Computed values

Compound & Space group & Case & Functional & Result & measured \\
\hline
RuCoAl2 & P21 & - & r2SCAN meta-GGA & density of states within about 0.2 eV of the Fermi level 0.621 states/eV per atom & - \\
RuCoAl intermetallic & Cmcm & +3% biaxial strain in the (001) plane & DFT (PBEsol) & density of states within about 0.2 eV of the Fermi level 0.931 states/eV per atom; spin polarisation near the Fermi level -24.05 %; largest spin moment on one atom 1.621 μB; mean in-plane stress, positive in tension 10.23 GPa & - \\
MnP-type nickel monosilicide & Pnma & at 20 GPa & PBE+rVV10L & density of states within about 0.2 eV of the Fermi level 0.215 states/eV per atom & - \\
lead strontium iridium oxide (PbSrIr₂O₆) & P6̄m2 & - & DFT (PBEsol) & density of states within about 0.2 eV of the Fermi level 0.463 states/eV per atom & - \\
PbZrNAs & P3m1 & at 2 GPa & rev-vdW-DF2 & density of states within about 0.2 eV of the Fermi level 0.405 states/eV per atom; mean Fermi velocity 7.094 10⁵ m/s & - \\
molybdenum mononitride & P6₃/mmc & - & r2SCAN meta-GGA & density of states within about 0.2 eV of the Fermi level 0.347 states/eV per atom & - \\
NbSSe & P-3m1 & - & LDA (VWN) & density of states within about 0.2 eV of the Fermi level 0.892 states/eV per atom & - \\
tantalum tungsten carbide (TaW₄C₅) & P6̄m2 & +4.5% biaxial strain in the (0001) plane, other dimensions held & DFT (PBEsol) & density of states within about 0.2 eV of the Fermi level 0.294 states/eV per atom; energy relative to the unstrained cell 108.6 meV/atom; mean in-plane stress, positive in tension 33.27 GPa & - \\
Ni & Fm-3m & +0.75% biaxial strain in the (001) plane & WC & density of states within about 0.2 eV of the Fermi level 1.712 states/eV per atom; mean Fermi velocity 2.795 10⁵ m/s; spin polarisation near the Fermi level -79.31 %; largest spin moment on one atom 0.689 μB & unstrained Ni (Fm-3m): ordered moment = 0.62 μB (for Ni, neutron scattering) \\
zirconium platinum germanide (ZrPtGe₂) & Pmn2₁ & +3.6% biaxial strain in the (010) plane & PBE+SOC & density of states within about 0.2 eV of the Fermi level 0.426 states/eV per atom & - \\
Ti3CN2 & P-3m1 & - & r2SCAN meta-GGA & density of states within about 0.2 eV of the Fermi level 0.378 states/eV per atom & - \\
rock-salt ZrN & Fm-3m & at 5 GPa & DFT (PBE) & density of states within about 0.2 eV of the Fermi level 0.334 states/eV per atom; mean Fermi velocity 10.16 10⁵ m/s; Drude plasma energy (mean over directions) 8.812 eV; resistivity times mean free path, ρλ (mean over directions) 6.670 10⁻¹⁶ Ω m² & ZrN (Fm-3m): plasma energy = 7.66 eV (film, 295 K, Drude-Lorentz fit to published optical spectra) \\
WMo3N4 & P2/m & +1.2% biaxial strain in the (010) plane & r²SCAN+D3(BJ)-ATM & density of states within about 0.2 eV of the Fermi level 0.463 states/eV per atom & - \\
MnFePt₃Ni₃ intermetallic & Pmm2 & - & vdW-DF & density of states within about 0.2 eV of the Fermi level 0.674 states/eV per atom; spin polarisation near the Fermi level -28.32 %; largest spin moment on one atom 3.491 μB & - \\
SnZrWSe6 & P3m1 & - & PBE+rVV10L & density of states within about 0.2 eV of the Fermi level 0.232 states/eV per atom & - \\
NbNiAl₂ intermetallic & I4̄m2 & +4.5% shear strain between [110] and [001] & r2SCAN meta-GGA & density of states within about 0.2 eV of the Fermi level 0.806 states/eV per atom; mean Fermi velocity 3.083 10⁵ m/s; energy relative to the unstrained cell 4.435 meV/atom; shear stress 2.241 GPa & - \\